Simulation summary

With r2SCAN+D4, we obtain for PtAu4H [#164] an E_f of 0.02 eV atom⁻¹. With r2SCAN+U, we obtain for gallium orthovanadate [#31] an atomic volume of 10.1 Å³ per atom. Calculations on Re4Os4Ge13 [#15] with hybrid DFT (HSE06) yield a calculated band-gap energy of 0.98 eV. Calculations on a (001)-oriented surface of HfRhBi [#62] with r2SCAN+rVV10 yield a surface energy of 1.19 J m-2. Calculations on ScCrS3 [#182] with DFT (r2SCAN) yield an electron DOS mass of 7.70 m₀, a density of states effective mass of holes mdh of 0.76 m₀, a smallest vertical gap to the next band up among states near the conduction band edge of 0.00 eV, a minimum directional electron effective mass of 1.28 m₀, a maximum directional electron effective mass of 3.46 m₀ and an absolute CBM offset between spin channels of 0.00 eV. Calculations on a (001)-oriented surface of CuGaAl4Se8 [#111] with DFT (r2SCAN) yield an ionization energy of 5.68 eV. Calculations on Tl2Si2O5 [#225] with hybrid DFT (HSE06) yield a calculated band-gap energy of 3.92 eV. Calculations on Sn3S4 [C2/m] with AMSET without the carriers' screening of phonons (r2SCAN's bands fitted to HSE06's, with spin-orbit coupling) yield a relative contribution of polar optical phonons to hole scattering in the pure crystal at 300 K of 98 %, a ratio of the maximum p-type power factor along the best axis to the worst-axis power factor at the same carrier concentration (AMSET, 300 K) of 5.1, a peak thermoelectric power factor (PF) for holes along the most favorable axis calculated with AMSET at 300 K of 7.5 μW/(cm K²), an AMSET electrical conductivity at 300 K for a hole concentration of 10¹⁹ cm⁻³ of 89 S/cm and a μh (p = 10¹⁹ cm⁻³, 300 K, AMSET) of 56 cm²/(V s). With DFT (r2SCAN), we obtain for BaSn2Bi2 [R-3m] an atomic volume of 36.6 Å³ per atom. Calculations on MgPd2Sn [#225] with DFT (r2SCAN) yield an atomic volume of 16.7 Å³ per atom. Calculations on sodium zinc orthosilicate [#20] with DFT (r2SCAN) yield a calculated band-gap energy of 3.83 eV. With r2SCAN+rVV10, we obtain for AsTe2 [#5] an atomic volume of 31.5 Å³ per atom. Calculations on MgCo2 [#194] with DFT-PBEsol yield an average transport spin polarization P (phonon scattering only) of 84 %, a maximum spin polarization of the phonon-limited current over all directions of 84 %, a magnitude of the mean phonon-limited current spin polarization of 84 % and a minimum eigenvalue of the electron-phonon resistivity tensor ρe-ph at 300 K of 9.72 μΩ-cm. Calculations on NiSc6N4 [#139] with DFT (r2SCAN) yield a lowest principal value of ρe-ph at 300 K from the r2SCAN functional of 14.60 μΩ-cm, a r2SCAN electrical resistivity anisotropy ratio (max/min) of 10.13, a r2SCAN electron-phonon resistivity at 77 K in the Ziman approximation of 2.36 μΩ-cm, a temperature coefficient of resistivity (TCR) due to electron-phonon scattering at 300 K, calculated with r2SCAN of 0.423 % per K, an electron mean free time in the Drude model at 300 K of 19.7 fs and an intraband plasma energy at the r2SCAN level of 3.45 eV. With r2SCAN+U, we obtain for MgMnO2 [#166] a calculated density of 4.55 g/cm3 and a ΔE vs. competing phases of 18 meV/atom. With anisotropic Eliashberg theory in r2SCAN, we obtain for SrBi3 [#221] a Tc within anisotropic Migdal-Eliashberg theory at the r2SCAN level of 4.9 K. As measured, SrBi3 (Pm-3m) has a superconducting temperature of 5.62 K (L1_2). With r2SCAN+rVV10, we obtain for a (210)-oriented surface of RbAgHgTe2 [#62] (remark: perhaps lowered by a distortion) a surface energy of 0.38 J m-2. With r2SCAN+U, we obtain for TlCuO [#87] a magnetization M of 0.00 μB/atom. With DFT (r2SCAN), we obtain for MgZn2O3 [P63mc] an atomic volume of 11.8 Å³ per atom. Calculations on β-GaAlO3 with hybrid DFT (HSE06) yield a calculated Eg (direct) of 5.22 eV, a calculated SOC-corrected band gap of 5.15 eV, a calculated density of 4.88 g/cm3 and a ΔE vs. competing phases of 1 meV/atom. Experiment gives GaAlO3 (alloy, R-3c) a band gap of 6.45 eV (film, XPS energy-loss onset). Calculations on CsFeO2 [#122] with r2SCAN+U yield a calculated Eg (direct) of 3.72 eV. With DFT (r2SCAN), we obtain for Se3S [#152] an E_f of 0.03 eV atom⁻¹. With r2SCAN+rVV10, we obtain for RaNiSe3 [#194] a calculated density of 6.90 g/cm3, an energy of cohesion of 3.96 eV atom⁻¹ and a density of states at the Fermi energy of 0.241 per eV per atom. Calculations on La2Zn5Si3 [P4mm] with DFT-PBEsol yield a calculated density of 6.33 g/cm3, a ΔE vs. competing phases of 2 meV/atom and a density of states at the Fermi energy of 0.22 per eV per atom. Calculations on YHf2N3 [#139] with DFT (r2SCAN) yield a calculated density of 10.84 g/cm3, a ΔE vs. competing phases of 82 meV/atom, an energy of cohesion of 7.08 eV atom⁻¹ and a density of states at the Fermi energy of 0.23 per eV per atom. Calculations on diyttrium tritelluride [#71] (temperature: 300, bands: hse06, carriers: electrons, doping: 19) with phonons at Γ and the response to a field (r2SCAN+rVV10) yield an AMSET input static dielectric constant ε0 of 16.7 and an effective polar optical phonon energy of 23 meV. Calculations on Hf4TaMo7 [#166] with DFT-PBEsol yield a logarithmic average phonon frequency ω_log with spin-orbit coupling of 17.7 meV and a product λ⟨ω²⟩ of EPC constant and mean square phonon frequency (SOC included) of 111 meV². With DFT (r2SCAN), we obtain for vanadium digermanide [#139] an atomic volume of 14.5 Å³ per atom. Calculations on a (001)-oriented surface of RhIrSe3 [#14] with r2SCAN+rVV10 yield an ionization energy of 4.98 eV. Calculations on AlTa3N6 [#206] with DFT (r2SCAN) yield an atomic volume of 11.1 Å³ per atom. With DFT (r2SCAN), we obtain for Zr2N [I41/amd] an atomic volume of 16.4 Å³ per atom. With DFT (r2SCAN), we obtain for TiCd2Sb [#129] (remark: the magnetic order is undecided) a largest site-resolved magnetic moment of 0.63 Bohr magnetons, a saturation magnetic polarisation Js of 0.11 T, a magnitude of the spin polarisation of the Fermi-level density of states of 10 % and an E(lowest non-FM order) − E(FM) of 3 meV per magnetic atom.